Measurements on Ga2O3 (C2/m) find a volume of 10.44 Å³/atom (273 K, diffraction). PBE predicts that corundum-type gallium oxide has a V/N of 10.2 Å³/atom.